First-principles data

Calculations on ordered Cd$_{0.5}$Hg$_{0.5}$Te in #156 (at 2 GPa) with Stillinger-Weber (force field) yield a V/N of 32.4 Å^3/atom.

Experiment gives unstrained MnTiO3 (R-3) an ordered moment of 4.529 μB (for Mn, 5 K, neutron powder diffraction). With PBE+U, we obtain for pyrophanite (manganese(II) titanate) (-1.5% biaxial strain in the (0001) plane) a maximum local spin moment of 4.578 μB.

With r²SCAN+rVV10, we obtain for PbSnSSe in #38 (-2% uniaxial strain along [100]) a strain-induced change in total energy of 2.013 meV atom⁻¹ and a uniaxial tensile stress (negative in compression) of -1.213 GPa.

Calculations on AuScCl4 in C2/m (at 3 GPa) with PET-MAD-S 1.6+D3(BJ) (machine-learned potential) yield a V/N of 22.0 Å^3/atom.

Calculations on ordered Ga$_{0.8}$Al$_{0.2}$N in #119 (-1.5% biaxial strain in the (100) plane) with DFT (PBE) yield a V/N of 11.3 Å^3/atom.

Calculations on copper aluminum telluride in #156 (-2% biaxial strain in the (0001) plane) with DFT (PBE) (remark: without LO-TO splitting) yield an ω$_{max}$(Γ) of 361 cm^-1.

Calculations on ordered Ta$_{1.5}$Nb$_{0.5}$O$_{5}$ in #6 with hybrid DFT (HSE06) yield a calculated bandgap of 3.50 eV.

Calculations on MgMn$_{3}$F$_{8}$ in #71 with DFT (PBE) yield a V/N of 12.9 Å^3/atom.

With PET-OMat-S (machine-learned potential), we obtain for Y$_{2}$AgGa in #123 a formation energy from the elements of -0.48 eV per atom.

With MACE-MPA-0 (machine-learned potential), we obtain for La$_{2}$ScAlO$_{6}$ in #148 a bulk elastic modulus of 174 GPa.

With DFT (LDA), we obtain for ordered MoSe$_{0.5}$S$_{1.5}$ in #156 (-0.8% biaxial strain in the (0001) plane) a hole eff. mass (directional harmonic avg.) of 0.878 m₀.

When InS (Pnnm) is measured, the volume is 23.29 Å³/atom (diffraction). Calculations on InS in P63/mmc with DFT (LDA) yield a V/N of 25.2 Å^3/atom.

Calculations on W2Mo2S7Se in Pm with HSEsol yield a calculated bandgap of 1.26 eV.

Experimentally, Se (P3221) has a smallest direct gap of 1.95 eV (at an unstated temperature). With optB88-vdW, we obtain for t-selenium a calculated minimum direct band gap of 0.556 eV.

Calculations on Al$_{6}$PAs$_{5}$ in #6 (-4.5% biaxial strain in the (001) plane, other dimensions held) with DFT (r2SCAN) yield a calculated bandgap of 1.28 eV.

With DFT (PBE), we obtain for ordered Si$_{0.5}$Ge$_{0.375}$Sn$_{0.125}$ in #8 (+1.6% uniaxial strain along [010]) a longest Ge–X distance (X = first-shell neighbor) of 2.605 Å and a strain averaged over the two transverse directions of -0.319 %.

With DFT (PBE), we obtain for RbNi$_{2}$As$_{2}$ in #139 a formation energy from the elements of -0.38 eV per atom.

With PET-OMat-S+D3(BJ) (machine-learned potential), we obtain for bismuth telluride chloride in #186 a V/N of 32.7 Å^3/atom.

Experiment gives unstrained ZnO (P63mc) a volume of 11.90 Å³/atom (298 K, diffraction). Calculations on ZnO in F-43m (-1.5% biaxial strain in the (111) plane) with DFT (r2SCAN) yield a V/N of 11.6 Å^3/atom.

Calculations on w-boron nitride in #186 (+1.2% uniaxial strain along [1-100]) with DFT (LDA) yield a hole eff. mass (directional harmonic avg.) of 0.695 m₀, a strain-induced change in total energy of 2.509 meV atom⁻¹ and a uniaxial tensile stress (negative in compression) of 11.41 GPa.

With PET-MAD-S 1.6 (machine-learned potential), we obtain for lonsdaleite-type tin a single-crystal elastic constant C44 of 16.55 GPa.

Calculations on MgCd$_{4}$ZnS$_{6}$ in #156 (+2.4% biaxial strain in the (10-10) plane) with GLLB-SC yield a hole eff. mass (directional harmonic avg.) of 0.590 m₀.

With DFT (PBEsol), we obtain for Ba$_{3}$ZrHf$_{2}$O$_{9}$ in #123 (+0.5% biaxial strain in the (001) plane) a strain-induced change in total energy of 0.718 meV atom⁻¹ and a mean in-plane stress σ$_{∥}$ (positive = tensile) of 1.876 GPa.

With GW (G0W0@PBEsol), we obtain for ordered In$_{0.5}$Ga$_{0.25}$Al$_{0.25}$N in #156 a calculated bandgap of 1.12 eV.